Computed values

NiCsO2 (C2/m) was studied in r2SCAN, where its ρ equals 4.25 g/cc, its decomposition energy (negative if stable) equals 1 meV/atom and its cohesive energy of the solid equals 4.08 eV/atom.

TlZr3C2 (P63/mmc) was studied in r2SCAN, where its atomic volume equals 16.7 Å^3/atom.

Within DD-RSH-CAM, SrPr2Si2S8 (Cc) (remark: 4f levels left out) is found to have a calculated bandgap difference (lowest direct − fundamental, DD-RSH-CAM) of 0.01 eV.

HfAsTe (Immm) was studied in r2SCAN+D4, where its formation enthalpy equals -0.92 eV/atom.

pyrochlore V2Lu2O7 was studied in derived from the RPA on the spins' coupling (on r2SCAN+U's orbitals) (remark: too small to rank the orders), where its RPA stabilization energy of the lowest antiferro- or ferrimagnetic order over FM equals -4 meV per magnetic atom.

Experiment gives CoAl (Pm-3m) a density of 6.14 g/cm³ (B2, from lattice parameters). beta-cobalt monoaluminide was studied in r2SCAN, where its ρ equals 6.27 g/cc, its decomposition energy (negative if stable) equals -98 meV/atom, its cohesive energy of the solid equals 4.70 eV/atom and its DOS at the Fermi level equals 0.18 per eV per atom.

Within r2SCAN, Hf3SiC (Cmcm) is found to have a compression modulus of 172 GPa.

Zn9Cu2Ca (I41/amd) was studied in r2SCAN, where its atomic volume equals 15.0 Å^3/atom.

Ga12MnY4 (Im-3m) was studied in r2SCAN, where its shear elastic modulus equals 54 GPa and its E-modulus equals 132 GPa.

Mg2SrP2 (P-3m1) was studied in diffusion Monte Carlo on cohesion (with LDA's fixed nodes), where its DMC cohesive energy equals 3.42 eV/atom.

Within r2SCAN, Nb5B6 (Cmmm) is found to have a compression modulus of 280 GPa.

Within r2SCAN+rVV10, Zr5Se8 (Cm) is found to have a ρ of 5.88 g/cc, a decomposition energy (negative if stable) of 78 meV/atom, a cohesive energy of the solid of 5.46 eV/atom and a DOS at the Fermi level of 0.45 per eV per atom.

As measured, Mo3Os (Pm-3n) has a density of 13.1 g/cm³ (approximate). A15 Mo3Os (Pm-3n) was studied in OFR2, where its ρ equals 13.09 g/cc and its DOS at the Fermi level equals 0.94 per eV per atom.

In experiments on CaSO4 (P6222), the volume is 14.73 Å³/atom (diffraction). anhydrite III (anhydrous calcium sulfate) (P6222) was studied in r2SCAN, where its atomic volume equals 14.8 Å^3/atom.

TbIrGe (Pnma) was studied in r2SCAN (remark: 4f moments left out), where its magnetic moment per atom equals 0.00 Bohr magnetons per atom.

Within AFQMC on cohesion (against r2SCAN), zinc monoxide is found to have a cohesive energy correction ΔE_coh from AFQMC of 0.03 eV/atom.

Within r2SCAN, the (211) surface of LiY2AlO (P4/mmm) is found to have a WF of 2.99 eV.

Within r2SCAN+rVV10, the (011) surface of Na2PtS2 (Cmc21) (remark: may be polar) is found to have a γ_surf of 0.66 J/m2.

PtC8S4F12 (10-2) (P21/c) was studied in r2SCAN+D4, where its γ_surf equals 0.08 J/m2.

Within r2SCAN, HfMgLi2O4 (I-4m2) is found to have a magnetic moment per atom of 0.00 Bohr magnetons per atom.

Bi2SeS2 (R-3m) was studied in r2SCAN+rVV10, where its atomic volume equals 27.1 Å^3/atom.

La3Si5 (P-62c) was studied in r2SCAN, where its ρ equals 4.91 g/cc, its decomposition energy (negative if stable) equals -4 meV/atom, its cohesive energy of the solid equals 5.15 eV/atom and its DOS at the Fermi level equals 0.35 per eV per atom.

Ta3Ti2B6 (Cmmm) was studied in PBEsol, where its magnetic moment per atom equals 0.00 Bohr magnetons per atom.

Within r2SCAN+DMFT on the frontier bands at 600 K, cesium ruthenate(VI) (Pnma) (bands: r2scan, kelvin: 600) is found to have an instantaneous m_loc along one axis (DMFT, frontier bands) of 1.99 Bohr magnetons.